Formula & Symmetry & System & Theory & Volume [Å³/atom] & lab value \\
\hline
tetragonal VKO$_{2}$S & P4mm & - & PBE & 17.2 & - \\
orthorhombic SnGe$_{2}$SiO$_{8}$ & Pmm2 & - & PBEsol & 9.8 & - \\
CoNiGeSi & Pm & +1% biaxial strain in the (001) plane & LDA & 12.1 & - \\
WTiO4 & Cmmm & -1.5% biaxial strain in the (100) plane & PET-OMAD-S (machine-learned potential) & 10.5 & - \\
monoclinic SnCuPd$_{2}$ & P2$_{1}$/m & - & PET-MAD-S 1.6 (machine-learned potential) & 15.5 & - \\
CuGaSSe & Cc & -2.4% biaxial strain in the (100) plane & PET-MAD-S 1.6 (machine-learned potential) & 19.5 & - \\
bcc elemental iron & Im$\bar{3}$m & - & r2SCAN & 11.7 & volume 11.73 Å³/atom (diffraction) \\
rhombohedral Ga$_{3}$CaSr$_{2}$Si$_{3}$H$_{3}$ & R3 & - & r2SCAN & 18.2 & - \\